DFT results

formula  symmetry  system  experiment  functional  remark  electron effective mass m* [m₀]
Pb2SnTiO6  Fm-3m  -2.25% biaxial strain in the (001) plane  -  PBEsol+U  -  0.26
rutile (TiO2)  -  -  TiO2 (anatase, I41/amd): electron mass = 1 m_e (single crystal)  GFN1-xTB (tight binding)  -  1.16
Pb2ZrSnO6  R3m  -  -  DFT (LDA)  -  0.34
MgAl2SiO6  P-3m1  +3% biaxial strain in the (0001) plane  -  PBEsol+D3(BJ)  -  0.42
Zn3HgSe4  Pm  -1.5% biaxial strain in the (010) plane, other dimensions held  -  DFT-PBEsol  -  0.06
Tl3SbS3  R3m  -  electron mass = 0.12 m_e (10 K, from exciton line shapes in wavelength-modulated reflection)  DFT-PBE  -  0.37
Ga2AlAs3  Imm2  -1% biaxial strain in the (001) plane  -  revPBE  -  0.07
NaLiTaNbO6  R3  +3.6% biaxial strain in the (0001) plane, other dimensions held  -  DFT-PBE  -  1.24
rock-salt AgBr  Fm-3m  +1% biaxial strain in the (111) plane  unstrained AgBr (Fm-3m): electron mass = 0.29 m_e  AM05  -  0.20
ordered Ge0.5Si0.5O2  P321  +2% biaxial strain in the (0001) plane  -  DFT-PBE  -  0.59
BeCd2ZnSe4  Pm  -  -  revPBE  -  0.11
Na3AuCl4  I4/mmm  -  -  DFT-PBE  doubtful: the gap is so narrow that the bands may be inverted  0.47
ordered W0.5Mo0.5Se2  P-6m2  -  -  vdW-DF  -  0.55
Li2GeTeO6  R3  -1.5% biaxial strain in the (11-20) plane, other dimensions held  -  DFT-PBE  -  0.56
CsF  -  sheet  -  DFT (LDA)  -  0.79
Rb4HCl3  I4/mmm  -  -  DFT-PBEsol  -  0.80
LuGa2AlO6  R3  -  -  MS2  -  0.31
calcite-type ZnCO3  -  +0.8% biaxial strain in the (0001) plane  -  DFT-PBEsol  -  0.66
Cd2Zn2S3Se  P3m1  -  -  SCAN  -  0.15
PbMgSSe  P-6m2  on the lattice of PbCdSSe  -  rev-vdW-DF2  -  0.41
ordered NaTa0.5Nb0.5Se3  R3  -  -  DFT-r2SCAN  -  0.53
Ga2AlN3  P63mc  -  -  mBJ  -  0.28
ordered AlSe0.5S0.5  P-6m2  +4.5% biaxial strain in the (0001) plane  -  PBE+D3(BJ)  doubtful: the result may have an error that comes from the set-up or the analysis  0.69
RbBe2BO3F2  R32  -1% uniaxial strain along [0001]  -  mBJ  -  0.64
ordered Ba0.5Sr0.5TiO3  Pm  -  -  DFT-PBE  -  0.88
W4S5Se3  P3m1  -2% biaxial strain in the (0001) plane  -  GFN1-xTB (tight binding)  -  0.78
HfO2  P42/mnm  on the lattice of TiO2  -  PBEsol+U  -  0.56
ordered Rb0.2Cs0.8I0.6Br0.4  P4/mmm  -  -  DFT-PBEsol  -  0.29
Al8P7As  Cm  on the lattice of Ga8P7As  -  DFT-PBEsol  doubtful  0.20
marcasite FeS2  -  +3% biaxial strain in the (001) plane  -  DFT-r2SCAN  -  1.58
β-NaFeO2-type ZnGeN2  -  -1% biaxial strain in the (001) plane  -  DFT-PBE  -  0.18
pyrochlore AgTaO3  -  +2.4% biaxial strain in the (110) plane, other dimensions held  -  DFT-r2SCAN  -  0.44